compound & symmetry & system & functional & result & measured \\
\hline
orthorhombic LuCu$_4$Al$_8$ & Immm & - & r²SCAN & DOS within ~0.4 eV of E$_F$ 0.252 states/eV per atom & - \\
monoclinic W$_3$MoS$_8$ & Cm & isolated sheet, N = 2 layers & PBE0@PBE & calculated E$_g$ 2.5 eV & Mo0.25W0.75S2 (alloy, P63/mmc): band gap 2.27 eV (1 layer, 300 K, scanning tunnelling spectroscopy) \\